Simulation summary

According to optB86b-vdW, CsHoZnTe$_{3}$ (cesium holmium zinc telluride) (#63) has a mean atomic volume of 35.1 Å³/atom. Experimentally, it has a volume of 35.31 Å³/atom (153 K, diffraction). According to optB88-vdW, double perovskite La$_{2}$MgTiO$_{6}$ has a mean atomic volume of 12.3 Å³/atom. As measured, it has a volume of 12.10 Å³/atom (diffraction).